Crystal & Space group & System & Method & Volume per atom [A^3/atom] & measured \\
\hline
HfIr3 & Pm-3m & - & revPBE & 15.8 & volume = 15.13 Å³/atom (diffraction) \\
antiperovskite Ca₃GeN & - & - & SevenNet-l3i5 (machine-learned potential) & 22.5 & volume = 21.53 Å³/atom (diffraction) \\
cubic lithium antimonide & - & - & PBE & 17.7 & volume = 17.64 Å³/atom (diffraction) \\
cubic rhenium trioxide & - & under 10 GPa pressure & PBEsol & 12.7 & ReO3 (Pm-3m) at ambient pressure: volume = 13.02 Å³/atom (diffraction) \\
β-H₂CdO₂ & - & (0001)-plane biaxial strain: -2.4% & r2SCAN+D3(BJ) & 9.5 & unstrained H2CdO2 (Cm): volume = 9.85 Å³/atom (diffraction) \\
rocksalt lead selenide & - & (111)-plane biaxial strain: -1.5% & PBEsol & 27.9 & unstrained PbSe (Fm-3m): volume = 28.67 Å³/atom (298 K, diffraction) \\
TaVN₂ & Imm2, #44 & - & SevenNet-0 (machine-learned potential) & 10.2 & - \\
rutile-type osmium dioxide & - & - & LDA & 10.5 & volume = 10.75 Å³/atom (diffraction) \\
AuCu3-type ScGa₃ & - & (111)-plane biaxial strain: -2.25% & PBEsol & 16.2 & unstrained ScGa3 (Pm-3m): volume = 17.17 Å³/atom (diffraction) \\
niningerite (magnesium sulfide) & - & +3% uniaxial deformation along [001] & SevenNet-0 (machine-learned potential) & 18.0 & unstrained MgS (Fm-3m): volume = 17.61 Å³/atom (diffraction) \\
CuAl & P3m1, #156 & - & PET-OMAD-S (machine-learned potential) & 13.5 & CuAl (C2/m): volume = 14.03 Å³/atom (diffraction) \\
rocksalt magnesium oxide & - & under 6 GPa pressure & rigid-ion Morse (force field) & 9.2 & MgO (Fm-3m) at ambient pressure: volume = 9.31 Å³/atom (296 K, diffraction) \\
PtS & P42/mmc & - & PBEsol & 18.3 & volume = 18.36 Å³/atom (diffraction) \\
Pb₂STe & R3̄m, #166 & - & PET-MAD-S 1.6 (machine-learned potential) & 30.8 & - \\
Ag & Fm-3m & at 10 GPa & MACE-MPA-0 (machine-learned potential) & 16.5 & Ag (Fm-3m) at ambient pressure: volume = 17.05 Å³/atom (293 K, diffraction) \\
delafossite copper gallium oxide & - & under 2.5 GPa pressure & vdW-DF-cx & 11.0 & CuGaO2 (R-3m) at ambient pressure: volume = 11.32 Å³/atom (diffraction) \\
MgHgS₂ & P4̄m2, #115 & (001)-plane biaxial strain: +2% & PBE+D3 & 24.4 & - \\
rutile germanium dioxide & P4₂/mnm, #136 & under 1.5 GPa pressure & PBE & 9.7 & GeO2 (P42/mnm) at ambient pressure: volume = 9.26 Å³/atom (diffraction) \\
galena (lead sulfide) & Fm3̄m, #225 & (001)-plane biaxial strain: +1.2% & PBEsol & 26.3 & unstrained PbS (Fm-3m): volume = 26.06 Å³/atom (250 K, diffraction) \\
AlB2-type yttrium diboride & P6/mmm, #191 & +1% uniaxial deformation along [112̄0] & LDA & 11.7 & unstrained YB2 (P6/mmm): volume = 11.98 Å³/atom (diffraction) \\
WCo₂Ag & P4/mmm, #123 & - & LDA & 12.5 & - \\
half-Heusler CaAuBi & - & - & r2SCAN+D3(BJ) & 27.0 & volume = 26.80 Å³/atom (diffraction) \\
Cu (copper) & Fm3̄m, #225 & (001)-plane biaxial strain: -1.5% & LDA & 10.7 & unstrained Cu (Fm-3m): volume = 11.83 Å³/atom (diffraction) \\
c-boron nitride & - & -2% uniaxial deformation along [110] & r2SCAN & 5.8 & unstrained BN (F-43m): volume = 5.91 Å³/atom (diffraction) \\
rock-salt SrS & Fm-3m & at 8 GPa & PET-OMat-S (machine-learned potential) & 24.5 & SrS (Fm-3m) at ambient pressure: volume = 27.26 Å³/atom (diffraction) \\
alpha-germanium telluride & R3m, #160 & under 4.5 GPa pressure & LDA & 23.6 & GeTe (Fm-3m) at ambient pressure: volume = 27.16 Å³/atom (diffraction) \\
CoNiSn₂ & P4/mmm, #123 & - & r2SCAN & 15.3 & - \\
CoAl₃ & P4/mmm, #123 & - & EAM (force field) & 15.2 & - \\
Hf₂Si (dihafnium silicide) & I4/mcm, #140 & - & PBEsol & 18.2 & - \\
IrAl₃ & P6₃/mmc, #194 & (0001)-plane biaxial strain: -1.5% & r2SCAN+SOC & 14.9 & - \\
vanadium aluminum carbide MAX phase & P6₃/mmc, #194 & under 6 GPa pressure & LDA & 11.2 & - \\
AlHfCN & R3m, #160 & - & PBEsol & 10.6 & - \\